Simulation summary

Q: What does HSE03+SOC give for the (010) surface of SrPtZn (Pnma) (8.9 Å film)?
A: The work function is 3.07 eV.

Task: estimate the LDA result for SiGeO4 (C2221) (remark: doubtful: it includes the strain energy of another functional's geometry).
Answer: energy of mixing from SiO2 and GeO2 in the P212121 structure 13.05 meV/atom

Q: What does BEEF-vdW give for a neutral Zn vacancy defect in Nb4Ru5Zn (P4/mmm) (40-atom cell, from the pure elements) (remark: doubtful: it includes the strain energy of another functional's geometry)?
A: The formation energy is 1.70 eV.

Task: estimate the PET-OMat-S (machine-learned potential) result for CuFe4Pd2Ni (P4/mmm).
Answer: volume 12.7 Å³ per atom

Task: estimate the r2SCAN result for a neutral Ga vacancy (site 7 of 7) in Ga7AlAs7Sb (R3m) (48-atom cell, from the pure elements).
Answer: formation energy 3.54 eV

Task: estimate the r2SCAN result for SnGe3Si9C (Cm).
Answer: formation energy 0.16 eV per atom

Task: estimate the r2SCAN-L result for Ta4IrCo (P4/mcc).
Answer: density of states within about 0.4 eV of the Fermi level 0.871 states/eV per atom

Task: estimate the r2SCAN result for the UPb2 (100) surface (Cmmm) (9.0 Å film).
Answer: computed band gap 0.00 eV

Task: estimate the SOGGA result for Sn at the As position (next to 4 Ga) in In3Ga5As8 (Fmm2) (1 in 16) (remark: doubtful: it includes the strain energy of another functional's geometry).
Answer: substitution energy 1.23 eV

Q: What does MS1 give for Cs4CuBr3 (Cmmm) (remark: doubtful)?
A: The hole mass (harmonic mean over directions) is 7.474 m_e.

Q: What does r2SCAN+SOC give for a neutral Ag vacancy defect (site 2 of 3) in Ba2Ag4Zn3Ga (P-4m2) (30-atom cell, from the pure elements)?
A: The formation energy is 0.57 eV.

Task: estimate the LDA result for the KCaAs (100) surface (P4/nmm) (10.1 Å film) (remark: doubtful: it includes the strain energy of another functional's geometry).
Answer: surface energy 0.51 J/m²

Q: What does HSE06 give for a neutral H interstitial in In3AlP4 (R-3m) (32-atom cell)?
A: The density of states within about 0.4 eV of the Fermi level is 0.254 states/eV per atom.

Q: What does r2SCAN give for P substituting for Se (site 1 of 6) in Cd4Se3Te (P3m1) (1 in 18) (remark: doubtful)?
A: The computed widest gap near the Fermi level is 0.752 eV.

Q: What does MS-B86bl give for Pt at the Sb position in Sb2Se2Te (R-3m) (1 in 26) (remark: doubtful: the moment doesn't fit the electron count, so bands are partly filled on this k-mesh)?
A: The net spin moment of the cell is 0.502 μB and the largest spin moment on one atom is 0.115 μB.

Q: What does HISS+SOC give for the (11-20) surface of InGa3P3Sb (P3m1) (10.1 Å film)?
A: The computed smallest direct gap is 1.758 eV.

Task: estimate the rVV10 result for the Pd2P (111) surface (Fm-3m) (19.6 Å film) (remark: doubtful: it includes the strain energy of another functional's geometry).
Answer: surface energy 0.98 J/m²

Q: What does r2SCAN give for a neutral Mg vacancy defect (next to 4 Au, 2 Mg and 8 Zn) in Mg2AuZn3 (Fmmm) (36-atom cell, from the pure elements) (remark: doubtful)?
A: The formation energy is 1.43 eV.

Task: estimate the r2SCAN+D4 result for As at the Te position in Ga2Se2Te (I4_1md) (1 in 6) (remark: doubtful).
Answer: computed widest gap near the Fermi level 0.952 eV

Q: What does r2SCAN+D3(BJ) give for As at the Te position (site 7 of 8) in NbWMo2Te8 (Pm) (1 in 32)?
A: The substitution energy is 0.43 eV.

Q: What does PBEsol give for Ag at the Pt position in Pt2B (P6_3/mmc) (1 in 16)?
A: The density of states within about 0.4 eV of the Fermi level is 0.464 states/eV per atom.

Q: What does r2SCAN-L give for Nb3Te4 (P6_3/m)?
A: The density of states within about 0.4 eV of the Fermi level is 0.448 states/eV per atom.

Task: estimate the PBEsol result for Cs2RbK2LiBi2 (R3m).
Answer: transverse speed of sound in a polycrystal 1.181 km/s and elastic Debye temperature 112.8 K

Q: What does r2SCAN give for Ba substituting for La (next to 2 As, 1 Sb and 3 Te) in La6Sb2AsTe3 (P-1) (1 in 18)?
A: The density of states within about 0.4 eV of the Fermi level is 0.419 states/eV per atom.

Q: What does r2SCAN give for La2O3 (R-3c)?
A: The volume is 17.6 Å³ per atom.
Experiment gives La2O3 (Ia-3) a volume of 18.62 Å³/atom (diffraction).

Task: estimate the PBEsol result for the ZrTiSn (001) surface (P4/nmm) (7.7 Å film).
Answer: surface energy 1.40 J/m²

Task: estimate the HSE06 result for Zr at the Hf position in HfPd2Cu (Pmmn) (1 in 8).
Answer: density of states within about 0.4 eV of the Fermi level 0.326 states/eV per atom

Q: What does MACE-MPA-0 (machine-learned potential) give for As at the Si position in Y2Pd5Si2 (P4/mmm) (1 in 8)?
A: The substitution energy is 0.27 eV.

Task: estimate the HSE06 result for the (10-10) surface of beta-Nb2C (P-31m) (15.6 Å film).
Answer: computed band gap 0.00 eV
As measured, bulk NbC0.5 (alloy, orthorhombic) has a band gap of 0 eV (a metal, no gap).

Task: estimate the PET-OMat-S (machine-learned potential) result for NaLiMnI4 (I-4).
Answer: formation energy -1.03 eV per atom

Q: What does HSE06 give for the (010) surface of Ba5Ca (Amm2) (4.3 Å film) (remark: doubtful: the cells may differ in a second way, such as a distortion that only some of them made, so their differences needn't come from the stated change)?
A: The density of states within about 0.2 eV of the Fermi level is 1.925 states/eV per atom.

Q: What does PBEsol give for the Zn6S5Se (10-10) surface (P31m) (17.2 Å film)?
A: The computed band gap is 2.24 eV.